Task: estimate the LDA+U result for SnNI in P4/nmm, #129.
Answer: cell volume per atom 21.5 Å³ per atom

Q: What does WC give for B2SbAs in P-4m2?
A: The cell volume per atom is 15.7 Å³ per atom.

Q: What does MACE-MPA-0+D3(BJ) (machine-learned potential) give for AgCoSeS in Cm, #8?
A: The cell volume per atom is 17.7 Å³ per atom.

Task: estimate the GGA-PBEsol result for Ti$_5$NbC$_3$ in P31m, #157.
Answer: cell volume per atom 13.0 Å³ per atom

Task: estimate the GGA-PBEsol result for Na2CaGeCl6 in R3 (at 0.5 GPa).
Answer: cell volume per atom 24.9 Å³ per atom

Q: What does HSE give for Sr2BaCd in P4mm?
A: The cell volume per atom is 47.8 Å³ per atom.

Experimentally, Li2AgSn (Fm-3m) has a volume of 17.68 Å³/atom (diffraction).
Q: What does r2SCAN-L give for Li$_2$AgSn in Fm-3m, #225?
A: The cell volume per atom is 17.2 Å³ per atom.

Q: What does r2SCAN+D3(BJ) give for Cu$_2$SnBr$_6$ in R-3, #148 (at 4 GPa)?
A: The cell volume per atom is 23.6 Å³ per atom.

Q: What does GGA-PBEsol give for Y$_2$O in P6$_3$mc, #186?
A: The cell volume per atom is 19.9 Å³ per atom.

Task: estimate the GGA-PBEsol result for MgZn$_2$O$_3$ in P3m1, #156 (under biaxial strain of +3% in the (0001) plane).
Answer: cell volume per atom 12.2 Å³ per atom

Task: estimate the MACE-MPA-0 (machine-learned potential) result for LiAl2TaO6 in Pnnm.
Answer: cell volume per atom 10.2 Å³ per atom

Experiment gives ZnO (P63mc) a volume of 11.90 Å³/atom (293 K, diffraction).
Task: estimate the PET-MAD-S 1.6 (machine-learned potential) result for zinc blende ZnO.
Answer: cell volume per atom 11.8 Å³ per atom

Task: estimate the r²SCAN result for K$_2$Li$_2$ThO$_4$ in C2/m, #12 (under biaxial strain of -0.75% in the (001) plane).
Answer: cell volume per atom 15.7 Å³ per atom

Q: What does optB88-vdW give for Y2Si in Cmcm?
A: The cell volume per atom is 25.7 Å³ per atom.

Task: estimate the HSE result for Ga$_2$Al$_3$N$_3$P$_2$ in R3m, #160 (at 5 GPa).
Answer: cell volume per atom 13.7 Å³ per atom

Task: estimate the HSE result for Ti$_6$CN$_5$ in P-6m2, #187.
Answer: cell volume per atom 9.8 Å³ per atom